Calculated properties

tetragonal Sr2NbO4 (I4/mmm, tetragonal), +2% uniaxial strain parallel to [110] by PBEsol → lowest optical-branch frequency at the BZ center (negative for an imaginary mode) 73.58 cm-1
tetragonal HfIrAu2 (P4/mmm, tetragonal) by LDA → electronic DOS in a window of about ±0.2 eV centered on the Fermi energy 0.718 states/eV per atom, mean Fermi speed 3.292 10⁵ m/s
cubic MgRh3B (Pm-3m, cubic) by vdW-DF3-opt1 (remark: without LO-TO splitting) → highest optical phonon frequency at Γ 591 cm-1
L12 MnNi3 (Pm-3m), +2% uniaxial strain along [110] by MEAM (force field) → E_strain 2.554 meV/atom, σ (uniaxial, tension positive) 3.519 GPa
Cs2ThBr5I (I4mm) by r2SCAN (remark: without LO-TO splitting) → highest optical phonon frequency at Γ 188 cm-1
cubic Zr3SiC (Pm-3m, cubic) by SevenNet-l3i5 (machine-learned potential) → volume 18 Å³ per atom
monoclinic Ca4CdCuO6 (C2/m, monoclinic) by PBEsol+DMFT → largest screened d-shell local moment in the paramagnetic phase 0.759 Bohr magnetons, maximum short-time (τ = 0) d-shell moment 0.912 Bohr magnetons
tetragonal titanium monotelluride (I4_1md, tetragonal) by HSE06 → volume 21 Å³ per atom [measured: TiTe (P63/mmc): volume 20.34 Å³/atom (diffraction)]